| Crystal | Space group | System | Theory | Remark | Result | experiment |
|---|---|---|---|---|---|---|
| BaCaZr₂O₆ | #121 | - | PBEsol | - | average electron effective mass 1.04 m_0 | - |
| K₃InCl₆ | #225 | - | LDA | doubtful | harmonic mean of the directional hole effective masses 1.816 m_0 | - |
| Zn₂SSe | #115 | ε_biax = +2.25% in the (001) plane | rVV10 | - | energy relative to the unstrained structure 5.021 meV atom⁻¹; direction-averaged in-plane stress σip (positive for tension) 1.617 GPa | - |
| A15 vanadium-gallium | #223 | - | SCAN | doubtful: it includes the strain energy of another functional's geometry | ΔEf -0.26 eV/atom | - |
| GeSi7C8 | P3m1 | -2.25% uniaxial strain along [0001] | r2SCAN | - | average electron effective mass 0.34 m_0 | - |
| ZrTi3Si3Ge | Pm | - | LDA | - | average DOS within approximately ±0.2 eV of the Fermi level 0.313 states/eV per atom | - |
| Sm₂YCdZn₄ | #166 | -3% [0001] uniaxial strain, lateral dimensions fixed | LDA | - | magnetic moment 1.49 μB/atom | - |
| InScO₃ | #12 | - | RPBE | - | harmonic mean of the directional hole effective masses 2.886 m_0 | - |
| Be₂RuPt | #123 | - | r²SCAN+rVV10 | doubtful: it includes the strain energy of another functional's geometry | ΔEf -0.49 eV/atom | - |
| Ag₂GeTe₃ | #9 | - | PBEsol | - | mean atomic volume 30.2 A^3/atom | - |
| SnO (stannous oxide) | #31 | - | rev-vdW-DF2 | - | mean atomic volume 19.0 A^3/atom | SnO (P4/nmm): volume 17.46 Å³/atom (diffraction) |
| TaSnTe₄ | - | 2D sheet, +3% in-plane biaxial strain | PBE | - | calculated energy band gap 0.00 eV | - |